Co$_3$Pd$_2$ (space group I4/mmm) (moments aligned ferromagnetically) was studied in LDA, where its computed band-gap energy equals 0.00 eV.
Within PBE+D3(BJ), HfCl$_3$ (space group P6$_3$/mcm) (under 2 GPa) is found to have a computed band-gap energy of 0.00 eV.
MgCd2Zn3Se6 (space group P31m) (+1.2% uniaxial strain along [1-100]) was studied in HSE06@PBE, where its computed band-gap energy equals 2.15 eV.
β-Si$_3$N$_4$ (under biaxial strain of -0.8% in the (0001) plane) was studied in r2SCAN, where its computed band-gap energy equals 4.85 eV. As measured, unstrained Si3N4 (amorphous) has a band gap of 5.0 eV (298 K).
Within HSE06@PBE, a 2D sheet of ordered MoTe$_{1.5}$S$_{0.5}$ (isotropic in-plane strain of +1.2%) is found to have a computed band-gap energy of 1.40 eV.
Within HSE06@PBE, ordered Ge$_{1.5}$Si$_{1.5}$N$_4$ (space group P$\bar{6}$) is found to have a computed band-gap energy of 4.79 eV.
Within HSEsol, CsGeI3 (space group R3m) is found to have a computed band-gap energy of 0.65 eV. As measured, it has a band gap of 1.74 eV (300 K, band-edge photoluminescence peak).
Within LDA, Ta$_3$Mo$_3$C$_4$ (space group P3m1) is found to have a computed band-gap energy of 0.00 eV.
In5GaP6 (space group P31m) was studied in r2SCAN, where its computed band-gap energy equals 1.18 eV.
α2-Ti$_3$Ga was studied in HSEsol, where its computed band-gap energy equals 0.00 eV.
InSb was studied in HSE06, where its computed band-gap energy equals 0.18 eV. In experiments on it, the band gap is 0.17 eV (298 K, direct).
W2S3Se (space group Pmm2) was studied in GW (G₀W₀@PBE), where its computed band-gap energy equals 1.37 eV.
Within PBE0@PBE, WMo$_2$S$_6$ (space group Cm) (under biaxial strain of -1.5% in the (001) plane) is found to have a computed band-gap energy of 2.05 eV.
Al4Te2SeS (space group P3m1) (on the lattice of Ga4Te2SeS) was studied in GW (G₀W₀@PBE), where its computed band-gap energy equals 1.35 eV.
Within r2SCAN+D4, wurtzite ZnSe is found to have a computed band-gap energy of 2.00 eV. As measured, it has a band gap of 2.8 eV (wurtzite, 300 K, direct).
Within vdW-DF-C09, Ta$_4$Nb$_3$C$_7$ (space group R3m) is found to have a computed band-gap energy of 0.00 eV.
Within PBE0, Pb$_2$MgS$_2$Se (space group P$\bar{3}$m1) is found to have a computed band-gap energy of 1.36 eV.
WRuO$_4$ (space group P$\bar{4}$2$_1$m) (under biaxial strain of +3% in the (001) plane) was studied in PBEsol (remark: doubtful: the gap is so narrow that the bands may be crossed or inverted), where its computed band-gap energy equals 0.02 eV.
Within PBEsol, Au$_2$AgSn$_3$ (space group R$\bar{3}$c) is found to have a computed band-gap energy of 0.00 eV.
Within PBEsol+SOC, Nb4AsP3 (space group C2) (-3% uniaxial strain along [010]) is found to have a computed band-gap energy of 0.00 eV.
Hf$_2$SnSe$_6$ (space group Immm) (under 2 GPa) was studied in PBE, where its computed band-gap energy equals 0.00 eV.
ordered Sn$_{0.75}$Ge$_{0.25}$ (space group C2/m) (uniaxial ε_[100] = +1.5%, ε$_⊥$ = 0) was studied in PBE, where its computed band-gap energy equals 0.00 eV.
Within PBEsol, YAlO3 (space group R3) is found to have a computed band-gap energy of 4.15 eV.
Within LDA (VWN), γ-MoC (space group P$\bar{6}$m2) (under 12 GPa) is found to have a computed band-gap energy of 0.00 eV. In experiments on MoC (phase not stated) at ambient pressure, the band gap is 0 eV (a metal, no gap).
Within PBEsol, TiNbAlC (space group P$\bar{6}$m2) is found to have a computed band-gap energy of 0.00 eV.
Within PBE, Ga$_4$N$_2$PAs (space group P3m1) (+2.25% [0001] uniaxial strain) is found to have a computed band-gap energy of 0.00 eV.
BaPbSn$_2$O$_6$ (space group Amm2) (+1% biaxial strain in (001), no Poisson relaxation) was studied in r2SCAN, where its computed band-gap energy equals 1.55 eV.
TiNiSi (space group F-43m) was studied in mBJ, where its computed band-gap energy equals 0.70 eV.
Ta$_3$V$_3$B$_8$ (space group Cm) (under biaxial strain of -3.6% in the (001) plane) was studied in LDA, where its computed band-gap energy equals 0.00 eV.
Within PW91, ordered Sn$_{0.125}$Si$_{0.375}$Ge$_{0.5}$ (space group P1) (ordering with Cm symmetry, 42% of pairs unlike) is found to have a computed band-gap energy of 0.00 eV.
Within PBE, SrSc$_2$ZrO$_6$ (space group R32) is found to have a computed band-gap energy of 3.16 eV.
Ti3Pt3Ge2Si (space group I-4m2) (+4.5% biaxial strain in the (001) plane, other dimensions held) was studied in PBE, where its computed band-gap energy equals 0.69 eV.